Q: What does PET-OMat-S (machine-learned potential) give for CN2Zn in R-3m?
A: The volume per atom is 11.0 Å³ per atom.
In the lab, CN2Zn (I-42d) shows a volume of 13.16 Å³/atom (293 K, diffraction).

Task: estimate the DFT-PBEsol result for ordered chalcopyrite P2SnZn ((100)-plane biaxial strain: +2.4%).
Answer: volume per atom 22.8 Å³ per atom

Task: estimate the DFT-r2SCAN result for HfInS2 in R-3m.
Answer: volume per atom 24.6 Å³ per atom

Q: What does r²SCAN+rVV10 give for HPbSI in C2/m?
A: The volume per atom is 25.7 Å³ per atom.

Task: estimate the DFT-PBEsol result for AgInSr in Imm2.
Answer: volume per atom 26.5 Å³ per atom

Q: What does BEEF-vdW give for In6Ni in P4/mmm?
A: The volume per atom is 25.4 Å³ per atom.

Q: What does DFT (LDA) give for CuInSe2 in P3m1?
A: The volume per atom is 23.2 Å³ per atom.
Experiment gives CuInSe2 (I-42d) a volume of 24.29 Å³/atom (diffraction).

Task: estimate the r²SCAN+SOC result for ordered Hf0.5Zr0.5NbGe in I4mm.
Answer: volume per atom 18.4 Å³ per atom

Task: estimate the DFT-PBEsol result for ordered Cd0.25Hg0.25Zn0.5S in I-42m.
Answer: volume per atom 21.9 Å³ per atom

Task: estimate the DFT-PBEsol result for PtSe in R3m.
Answer: volume per atom 18.8 Å³ per atom

Q: What does MACE-MPA-0 (machine-learned potential) give for AgCNS in R3m (+1.5% uniaxial strain along [1-100])?
A: The volume per atom is 23.3 Å³ per atom.
Experiment gives unstrained AgCNS (C2/c) a volume of 18.00 Å³/atom (293 K, diffraction).

Task: estimate the DFT-PBEsol result for In3AlPAs3 in Pmm2 (at 1 GPa).
Answer: volume per atom 25.6 Å³ per atom

Task: estimate the DFT-HSE06 result for Ba2CoSn in R3m.
Answer: volume per atom 44.0 Å³ per atom

Task: estimate the DFT-PBEsol result for CaCdCl2O2Pb in Cm.
Answer: volume per atom 20.3 Å³ per atom

Q: What does PET-OMAD-S (machine-learned potential) give for AgAu2Mg3Pd6 in C2/m?
A: The volume per atom is 15.5 Å³ per atom.

Task: estimate the DFT-PBEsol result for Si4TaZr in Cm.
Answer: volume per atom 16.7 Å³ per atom

Task: estimate the DFT-PBEsol result for AsBeNa in P63/mmc.
Answer: volume per atom 18.5 Å³ per atom
When AsBeNa (P63/mmc) is measured, the volume is 18.85 Å³/atom (diffraction).

Q: What does GFN1-xTB (tight binding) give for As4Ga5N in I-4?
A: The volume per atom is 21.2 Å³ per atom.

Q: What does vdW-DF3-opt1 give for CHf2N2Nb in I4mm?
A: The volume per atom is 11.4 Å³ per atom.

Q: What does optPBE-vdW give for GaIn2N6Sc3 in P3m1?
A: The volume per atom is 14.7 Å³ per atom.

Q: What does r²SCAN+rVV10 give for Hf2S2Se4V in C2?
A: The volume per atom is 22.8 Å³ per atom.

Q: What does r²SCAN+D4 give for ordered Mg0.4Zn0.6Se0.4Te0.6 in R3m?
A: The volume per atom is 27.6 Å³ per atom.

Task: estimate the SCAN0 result for BCsH4 in F-43m.
Answer: volume per atom 16.0 Å³ per atom

Task: estimate the HSE03 result for CHf2N3Ti2 in P-3m1.
Answer: volume per atom 10.7 Å³ per atom

Task: estimate the OFR2 result for Cu2PtRh in Cmmm.
Answer: volume per atom 13.0 Å³ per atom

Task: estimate the DFT-r2SCAN result for Na2O6SnTe in R-3.
Answer: volume per atom 11.6 Å³ per atom
Experiment gives Na2O6SnTe (P21/c) a volume of 11.35 Å³/atom (diffraction).

Task: estimate the SOGGA result for ordered Ba0.5Sr0.5RhCoAs2 in C222.
Answer: volume per atom 18.9 Å³ per atom

Q: What does DFT-PBEsol give for Ga5AlN4As2 in P3m1?
A: The volume per atom is 14.5 Å³ per atom.

Task: estimate the MS-B86bl result for zincblende BeO.
Answer: volume per atom 7.0 Å³ per atom
In the lab, BeO (P63mc) shows a volume of 6.90 Å³/atom (diffraction).

Task: estimate the DFT (LDA) result for SnSiGe2 in Pmm2.
Answer: volume per atom 24.2 Å³ per atom

Q: What does CHGNet 0.3.0 (machine-learned potential) give for InGaN2 in I-42d (+0.5% biaxial strain in the (001) plane)?
A: The volume per atom is 13.7 Å³ per atom.

Task: estimate the DFT-PBEsol result for PdTi2 in P4/nmm.
Answer: volume per atom 15.8 Å³ per atom
When PdTi2 (I4/mmm) is measured, the volume is 16.00 Å³/atom (diffraction).